With MACE-MPA-0 (machine-learned potential), we obtain for CdSi$_{2}$ [R$\bar{3}$m] (remark: without LO-TO splitting) a highest zone-center phonon of 368 cm⁻¹.
Calculations on CdZnTe$_{2}$ [P$\bar{4}$m2] with PET-MAD-S 1.6+D3(BJ) (machine-learned potential) (remark: without LO-TO splitting) yield a highest zone-center phonon of 176 cm⁻¹.
With MACE-MPA-0+D3(BJ) (machine-learned potential), we obtain for β-InSe (+1.6% biaxial (0001) strain at constant perpendicular cell length) (remark: without LO-TO splitting) a highest zone-center phonon of 214 cm⁻¹. When unstrained InSe (P63/mmc) is measured, the highest zone-centre phonon is 227 cm⁻¹ (micro-Raman at room temperature).
Calculations on Mg$_{3}$P$_{2}$ [P$\bar{3}$m1] with r²SCAN+D3(BJ) (remark: without LO-TO splitting) yield a highest zone-center phonon of 356 cm⁻¹.
Calculations on 4H-Ge [P6$_{3}$/mmc] with PBE+rVV10L (remark: without LO-TO splitting) yield a highest zone-center phonon of 274 cm⁻¹. As measured, Ge (diamond, Fd-3m) has a highest zone-centre phonon of 300.6 cm⁻¹ (Raman).
Calculations on TeSe$_{5}$ [P1] (-3% uniaxial deformation along [001], cell otherwise fixed) with DFT (PBEsol) (remark: without LO-TO splitting) yield a highest zone-center phonon of 207 cm⁻¹.
With GFN1-xTB (tight binding), we obtain for Ga$_{3}$ScO$_{6}$ [R3] (remark: without LO-TO splitting) a highest zone-center phonon of 591 cm⁻¹.
With PET-OMat-S (machine-learned potential), we obtain for RuCuNi [I4mm] (remark: without LO-TO splitting) a highest zone-center phonon of 254 cm⁻¹.
Calculations on Ga$_{2}$O$_{3}$ [R3m] (with the lattice vectors of Al$_{2}$O$_{3}$) with DFT (PBEsol) (remark: without LO-TO splitting) yield a highest zone-center phonon of 857 cm⁻¹. In the lab, Ga2O3 (C2/m) shows a highest zone-centre phonon of 767 cm⁻¹ (at room temperature, by Raman scattering, on a single crystal).
With SevenNet-0 (machine-learned potential), we obtain for Sc$_{2}$AlBiO$_{6}$ [R3] (remark: without LO-TO splitting) a highest zone-center phonon of 625 cm⁻¹.
Calculations on BaSr$_{2}$Hf$_{3}$O$_{9}$ [P$\bar{3}$m1] with DFT (PBEsol) (remark: without LO-TO splitting) yield a highest zone-center phonon of 826 cm⁻¹.
With MACE-MPA-0 (machine-learned potential), we obtain for Co$_{2}$NCl [P3m1] (remark: doubtful: it relaxed to a cell whose proportions differ from the given one's by over 8%; without LO-TO splitting) a highest zone-center phonon of 394 cm⁻¹.
With PET-OMat-S (machine-learned potential), we obtain for CsPbCl$_{3}$ [Pm$\bar{3}$m] (with the lattice vectors of CsPbBr$_{3}$) (remark: without LO-TO splitting) a highest zone-center phonon of 73 cm⁻¹.
With SevenNet-l3i5 (machine-learned potential), we obtain for PbTiO$_{2}$Te [P4/mmm] (remark: without LO-TO splitting) a highest zone-center phonon of 295 cm⁻¹.
With PBE+D3(BJ), we obtain for TlGaSe$_{2}$ [P$\bar{6}$m2] (remark: without LO-TO splitting) a highest zone-center phonon of 282 cm⁻¹.
With DFT (PBEsol), we obtain for AlSb [Pmmn] (-0.8% biaxial strain in the (100) plane) (remark: without LO-TO splitting) a highest zone-center phonon of 232 cm⁻¹. When unstrained AlSb (F-43m) is measured, the highest zone-centre phonon is 319 cm⁻¹ (infrared reststrahlen reflectivity).
Calculations on MgCdHfGeO$_{6}$ [R3] with SevenNet-0 (machine-learned potential) (remark: without LO-TO splitting) yield a highest zone-center phonon of 719 cm⁻¹.
With PET-MAD-S 1.6 (machine-learned potential), we obtain for an atomically thin sheet of SnBiSbTe$_{4}$ (remark: without LO-TO splitting) a highest zone-center phonon of 169 cm⁻¹.
Calculations on YScAl$_{2}$N$_{4}$ [P2/m] (-0.5% biaxial strain parallel to (001)) with DFT (LDA) (remark: without LO-TO splitting) yield a highest zone-center phonon of 699 cm⁻¹.
With DFT (r2SCAN), we obtain for AlPO$_{4}$ [I$\bar{4}$] (remark: without LO-TO splitting) a highest zone-center phonon of 1117 cm⁻¹.
With PET-MAD-S 1.6 (machine-learned potential), we obtain for Zr$_{3}$TiN$_{4}$ [P4/mmm] (-0.75% biaxial strain parallel to (001)) (remark: without LO-TO splitting) a highest zone-center phonon of 581 cm⁻¹.
With MACE-MPA-0 (machine-learned potential), we obtain for KLiH2Te2 [Pm] (remark: without LO-TO splitting) a highest zone-center phonon of 2074 cm⁻¹.
Calculations on an atomically thin sheet of HfS$_{2}$ (uniaxially strained in-plane by +0.75%, normal to a shortest lattice vector) with DFT (PBEsol) (remark: without LO-TO splitting) yield a highest zone-center phonon of 323 cm⁻¹.
With PET-OMAD-S (machine-learned potential), we obtain for Ge$_{9}$Si [R3m] (remark: without LO-TO splitting) a highest zone-center phonon of 379 cm⁻¹.